Computed values

## Sn2Ga (space group #225), with the lattice vectors of AgSn2
LDA results
remark: doubtful
DOS within ~0.2 eV of EF: 0.640 states/eV per atom
mean magnitude of the group velocity on the Fermi surface: 10.11 10⁵ m/s

## SnInCuO4 (space group #26)
MACE-MPA-0 (machine-learned potential) results
formation energy per atom: -1.3 eV atom⁻¹

## MgNaAs (space group #129), biaxial ε∥ = -1.2%, (001) plane
PBE results
cell volume per atom: 23 Å³/atom
experimental value: unstrained MgNaAs (P4/nmm): volume 23.18 Å³/atom (diffraction)

## Pt3Ta (space group #59), biaxial ε∥ = -2%, (001) plane
PBEsol results
DOS within ~0.2 eV of EF: 0.557 states/eV per atom
ΔE vs. the undeformed cell: 20.05 meV atom⁻¹
average of the two in-plane principal stresses (tension taken as positive): -10.63 GPa

## PdPtSi2 (space group #31), uniaxial strain ε = +1.2% along [100]
PBE results
theoretical electronic band gap: 0.0 eV

## TiWPtCu (space group P4mm)
PET-OMat-S (machine-learned potential) results
remark: without LO-TO splitting
highest-frequency Γ mode without LO–TO splitting: 253 cm⁻¹

## Al3InO6 (space group #8), biaxial ε∥ = +1%, (001) plane
HSE06@PBE results
theoretical electronic band gap: 4.7 eV

## rock-salt magnesium selenide (space group #225)
r2SCAN results
bulk modulus B: 67 GPa
experimental value: bulk modulus 62.8 GPa (powder, energy-dispersive X-ray diffraction under pressure)

## Co2Pt2GeSi3 (space group #6)
optB86b-vdW results
DOS within ~0.2 eV of EF: 0.239 states/eV per atom

## Hg2MgCdSTe3 (space group #38)
RPBE results
remark: doubtful: it includes the strain energy of another functional's geometry
total-energy difference E − E(ordered Pm): -0.642 meV atom⁻¹

## alpha-silicon nitride, uniaxial strain ε = -1.2% along [0001]
GFN1-xTB (tight binding) results
electron effective mass m*: 0.85 m0
experimental value: Si3N4 (amorphous): electron mass 0.5 m_e (film, approximate value)

## NiPtFe6 (space group #123), biaxial ε∥ = -1.5%, (110) plane
PBEsol results
cell volume per atom: 12 Å³/atom

## ZrHf3C3P (space group #47)
LDA results
DOS within ~0.2 eV of EF: 0.229 states/eV per atom

## In2SeS, 2D sheet
HSEsol results
CBM depth below vacuum: 4.1 eV

## wurtzite AlN (space group P63mc), -4.5% uniaxial strain along [11-20]
PBE results
unit-cell parameter a: 3.124 Å
unit cell dimension c: 5.057 Å
mass density: 3.284 g/cm3
mean nearest-neighbour distance: 1.878 Å
shortest center-to-vertex distance in the N coordination polyhedron: 1.878 Å
maximum first-shell N–neighbour separation r_max: 1.908 Å
experimental value: unstrained AlN (wurtzite, P63mc): a = 3.112 Å, density 3.26 g/cm³ (300 K)

## WHfO5 (space group #107)
r2SCAN results
remark: doubtful: it includes the strain energy of another functional's geometry
formation energy per atom: -2.8 eV atom⁻¹

## MnCdSSe (space group #160), biaxial ε∥ = +2%, (0001) plane
SevenNet-0 (machine-learned potential) results
cell volume per atom: 21 Å³/atom

## barium chloride (BaCl2) (space group #225), with the lattice vectors of SrCl2
PBEsol results
VRH Poisson's ratio: 0.385
longitudinal wave speed cL in a polycrystal: 4.332 km s⁻¹
vt (polycrystal): 1.877 km s⁻¹
Debye temperature from elastic constants: 208.9 K

## hexagonal close-packed palladium, +6.75% shear deformation between [1-100] and [0001]
PBEsol results
remark: without LO-TO splitting
highest-frequency Γ mode without LO–TO splitting: 229 cm⁻¹

## AlGa3N4 (space group #156), +3% (0001) biaxial strain, out-of-plane dimension fixed
PBEsol results
lowest optical phonon frequency at Γ (imaginary shown as negative): 108.4 cm⁻¹

## Ge7S2Se5 (space group #12)
PET-MAD-S 1.6 (machine-learned potential) results
lowest optical phonon frequency at Γ (imaginary shown as negative): -105.5 cm⁻¹

## CdLi (space group #221), under 1 GPa pressure
PW91 results
cell volume per atom: 18 Å³/atom

## AgAu2 (space group Immm), -4.5% biaxial strain in the (001) plane
PBEsol results
remark: doubtful
mean magnitude of the group velocity on the Fermi surface: 11.70 10⁵ m/s

## Sn2Ag3Li3 (space group #25), biaxial ε∥ = -1.5%, (001) plane
PBE results
DOS within ~0.2 eV of EF: 0.273 states/eV per atom
ΔE vs. the undeformed cell: 2.526 meV atom⁻¹
average of the two in-plane principal stresses (tension taken as positive): -1.455 GPa